At the DFT (PBEsol) level, intermetallic HfTi3 (space group Imm2) (uniaxial strain ε = +1.2% along [100]) shows a maximum distance from Ti to its first-shell neighbors of 3.027 Å and an average transverse strain of -0.436 %. According to DFT-LDA, CdCoSe2 (space group R3m) has a formation enthalpy of -0.05 eV atom⁻¹. According to DFT (PBE), the potassium lanthanum telluride KLaTe2 (space group R-3m) (uniaxial strain ε = +2% along [1-100]) has an atomic volume of 40.0 Å3/atom. As measured, unstrained KLaTe2 (R-3m) has a volume of 38.36 Å³/atom (diffraction). According to MACE-MPA-0 (machine-learned potential), Mg3S2Se (space group I-4m2) has an atomic volume of 24.6 Å3/atom. At the PET-OMat-S+D3(BJ) (machine-learned potential) level, Ga2AlN3 (space group P63mc) shows a relative energy taking the P3m1 atomic ordering with 33% unlike-species pairs as zero of 0.086 meV atom⁻¹. At the SevenNet-0 (machine-learned potential) level, SnGeSi6 (space group P-42m) (at p = 1.5 GPa) shows an atomic volume of 21.7 Å3/atom. At the DFT (PBE) level, the manganese aluminum telluride MnAl2Te4 (space group I-42m) ([001]–[100] shear strain: +5.4%) shows a harmonic mean of the directional hole effective masses of 0.719 m_0, a maximum spin magnetic moment on a single atom of 4.055 μ_B, a total energy per atom referenced to zero strain of 5.042 meV atom⁻¹ and a shear stress τ of 0.941 GPa. At the PET-OMat-S (machine-learned potential) level, intermetallic V3Mn (space group Cmmm) shows a compression modulus of 192 GPa. At the DFT (PBEsol) level, hexagonal La2O2S (space group P-3m1) (+1.2% biaxial strain in the (11-20) plane) shows a length of lattice vector a of 4.041 Å, a length of lattice vector c of 6.954 Å, a ρ of 5.837 g/cm³, a mean nearest-neighbor separation of 2.525 Å, a minimum first-shell distance around S of 3.021 Å and a maximum distance from S to its first-shell neighbors of 3.052 Å. In the lab, unstrained La2O2S (hexagonal, P-3m1) shows a = 4.045 Å and a density of 5.75 g/cm³. At the PET-OMAD-S (machine-learned potential) level, the yttrium scandium gallium nitride YScGa4N6 (space group Cm) shows a formation enthalpy of -0.94 eV atom⁻¹. At the HSE06 hybrid DFT level, tetragonal lead titanium oxide (space group P4mm) (-2.4% (110) biaxial strain) shows a theoretical bandgap energy of 3.06 eV. At the DFT (PBE) level, NbAs (niobium monoarsenide) (space group I4_1md) shows an elastic stiffness c44 of 73.72 GPa, a νH of 0.282, a longitudinal wave speed cL in a polycrystal of 5.895 km s⁻¹, a transverse wave speed cT in a polycrystalline solid of 3.248 km s⁻¹ and a θD from elastic constants of 413.7 K. In the lab, it shows a Debye temperature of 450 K (Weyl semimetal phase, single crystal, calorimetric, thermal relaxation calorimetry). According to rev-vdW-DF2, the niobium tungsten molybdenum sulfide NbWMo2S8 (space group Pmm2) has a mean density of states in a window of roughly ±0.4 eV centred on EF of 0.298 states/eV per atom. At the GFN1-xTB (tight binding) level, L12 trinickel silicide (+3.6% (111) biaxial strain) shows a total energy per atom referenced to zero strain of 8.456 meV atom⁻¹ and a direction-averaged in-plane stress σip (positive for tension) of 2.100 GPa. At the GW (G₀W₀@PBE) level, SiGeO4 (space group Cmmm) (-0.75% (001) biaxial strain) shows a theoretical minimum direct band gap of 5.676 eV. At the PET-OMat-S (machine-learned potential) level, In2BAlN4 (space group Cm) shows an atomic volume of 11.8 Å3/atom.